DFT results

Crystal  Symmetry  Case  experiment  Functional  Remark  Result
BiSb3Se4Te2  #6  isolated sheet, layer count 2  -  PBE+D3(BJ)  -  direction-averaged hole mass mh (harmonic mean) 0.275 mₑ
Ge3Si3N8  #146  neutral vacant Ge site (Va_Ge), supercell size: 28 atoms  -  PBEsol  -  M_tot per cell 4 Bohr magnetons
3R-CaSi2  -  Ge substitutional on Si (Ge_Si), biaxial ε∥ = -1.2% on (0001), doping level 1/32  -  PBE  doubtful: it includes the strain energy of another functional's geometry  substitutional energy 0.0 eV
TaMoSe4  #187  neutral vacant Se site (Va_Se) (next to 3 Mo), supercell size: 24 atoms  -  rev-vdW-DF2  -  average outward displacement of the defect's nearest neighbors -0.026 angstrom; maximum atomic displacement in the host lattice 0.039 angstrom
RuNiGe2  #4  -  -  PBE  -  formation enthalpy -0.3 eV atom⁻¹
Zn2SO  P4/mmm  (110) surface, 4.7 Å film  -  PBE  doubtful: it includes the strain energy of another functional's geometry  surface energy per unit area -0.2 J/m2
L11 NiCu  #166  (11-20)-oriented surface, film thickness 6.2 Å  -  PBEsol  -  D(E) averaged from about 0.2 eV below to about 0.2 eV above EF 1.108 states/eV per atom; degree of spin polarisation around EF -45.70 %; maximum atom-resolved spin moment 0.465 Bohr magnetons
CdZnSe2  #160  (11-20)-oriented surface, film thickness 6.2 Å  bulk CdZnSe2 (alloy, F-43m): band gap = 2.1 eV (experimental value quoted from Adachi's 2009 compilation)  r2SCAN  -  theoretical band gap 2.1 eV
Ge4Si3C  #160  (11-20)-oriented surface, film thickness 7.5 Å  -  PBEsol  -  surface energy per unit area 0.8 J/m2
RhCo3Ni4Al8  #123  -  -  LDA  -  a-axis length 2.844 angstrom; unit-cell parameter c 22.56 angstrom
marcasite-type RuSb2  #58  Cu substitutional on Ru (Cu_Ru), 1 in every 8 substituted  -  PBEsol  doubtful  M_tot per cell 0.000 Bohr magnetons; maximum atom-resolved spin moment 0.000 Bohr magnetons
TaNb  #221  -  -  r2SCAN  -  average volume per atom 18 A^3/atom
In2AlPAs2  #8  -  -  PET-MAD-S 1.6 (machine-learned potential)  -  average volume per atom 26 A^3/atom
WMoSe3Te  #156  neutral antisite Se on the Te sublattice (Se_Te), supercell size: 24 atoms  -  PBE+D3(BJ)  -  average outward displacement of the defect's nearest neighbors -0.032 angstrom; maximum atomic displacement in the host lattice 0.032 angstrom
InTe  #194  isolated sheet, layer count 3  -  r2SCAN+rVV10  -  electron affinity (EA) 4.1 eV
Ta2AsP  -  (11-20) film, about 10 Å thick, with Si for the outermost As  -  PBEsol  -  D(E) averaged from about 0.2 eV below to about 0.2 eV above EF 0.515 states/eV per atom
MgCdIn4S8  #216  -  -  PET-OMAD-S (machine-learned potential)  -  formation enthalpy -0.7 eV atom⁻¹
AuCuO4F2  #5  -  -  PBE+D3(BJ)  -  electron effective mass 0.91 mₑ
TiNbSi4  #38  (010)-oriented surface, film thickness 3.5 Å  -  RPBE  -  theoretical band gap 0.0 eV
MgCd2ZnS4  #156  (11-20)-oriented surface, film thickness 4.0 Å  -  PW91  -  electron affinity (EA) 3.3 eV
NaCl-type LaSb  -  (001)-oriented surface, film thickness 16.4 Å  -  rev-vdW-DF2  doubtful  D(E) averaged from about 0.2 eV below to about 0.2 eV above EF 0.118 states/eV per atom
Mg2CdHg2S2Te3  #8  -  -  HSE03  -  theoretical band gap 1.2 eV
FeNi4  C2/m  (100) surface, 10.8 Å film  -  EAM (force field)  -  surface energy per unit area 2.0 J/m2
CdSnO3  #12  -  -  PBEsol  -  shortest interatomic distance 1.996 angstrom
Ga3AlP2As2  #8  (010)-oriented surface, film thickness 9.9 Å  -  PBE  -  electron affinity (EA) 4.3 eV
La5YTa2O14  #12  -  -  PBEsol  -  formation enthalpy -3.5 eV atom⁻¹
In5N4As  #44  (100)-oriented surface, film thickness 7.3 Å  -  PBE  -  theoretical lowest direct bandgap 0.648 eV
MgGeBr6  -  isolated sheet  -  HSE06@PBE  -  VBM depth below vacuum 8.0 eV
Ge2SSe  #11  Sb substitutional on Se (Sb_Se), dopant: Sb, 12.5%  -  rev-vdW-DF2  -  a-axis length 4.348 angstrom; length of lattice vector b 3.787 angstrom; unit-cell parameter c 10.87 angstrom; doped-site bond distance d_avg, averaged over the 3 nearest neighbours 2.751 angstrom; lattice volume change on a per-atom basis 0.756 %
Cu2ZrPd  #123  -  -  PBEsol  doubtful: the cell and its end members may not have kept one structure  mixing enthalpy with respect to Pm-3m CuZr and Pm-3m CuPd -18.46 meV atom⁻¹
sphalerite (ZnS)  -  (110)-oriented surface, film thickness 3.8 Å  bulk ZnS (β, F-43m): band gap = 3.66 eV  PBEsol  -  theoretical band gap 2.8 eV
GeS2  #137  isolated sheet, 1-layer-thick film  -  LDA  -  electron affinity (EA) 3.8 eV